Simulation summary

Ca₂TaTiO₆ (space group P4/mmm) (at p = 2.5 GPa) was studied in SevenNet-l3i5 (machine-learned potential), where its volume per atom equals 12.3 A^3/atom.

Cu2CoSe3 (space group P-6m2) was studied in MACE-MPA-0 (machine-learned potential), where its volume per atom equals 19.8 A^3/atom.

Within MACE-MPA-0 (machine-learned potential), ordered Ga₀.₇₅Al₀.₂₅N (space group Amm2) (+2% [010] uniaxial strain) is found to have a volume per atom of 11.5 A^3/atom.

Within PET-OMat-S (machine-learned potential), HfSi (space group P6₃/mmc) is found to have a volume per atom of 24.0 A^3/atom. When HfSi (Pnma) is measured, the volume is 16.97 Å³/atom (diffraction).

Within PET-OMAD-S (machine-learned potential), ZrAl₂ (space group Fddd) is found to have a volume per atom of 18.4 A^3/atom.

natisite-type Li₂TiGeO₅ (at p = 5 GPa) was studied in PET-OMat-S (machine-learned potential), where its volume per atom equals 10.6 A^3/atom.

Within DFT-PBEsol, Pb₂AsVO₆ (space group Amm2) is found to have a volume per atom of 15.4 A^3/atom.

Within DFT-PBE, Co5SbAs (space group Fd-3m) is found to have a volume per atom of 13.3 A^3/atom.

Within DFT-r2SCAN, GeSi3 (space group P-4m2) is found to have a volume per atom of 20.7 A^3/atom.

Within DFT-r2SCAN, osbornite (TiN) (+0.5% [110] uniaxial strain) is found to have a volume per atom of 9.6 A^3/atom. Measurements on unstrained TiN (Fm-3m) find a volume of 9.49 Å³/atom (diffraction).

Within DFT-PBEsol, Zn3InScO6 (space group R3m) is found to have a volume per atom of 12.3 A^3/atom.

AuCdSn₈ (space group C222) was studied in DFT-PBE, where its volume per atom equals 27.7 A^3/atom.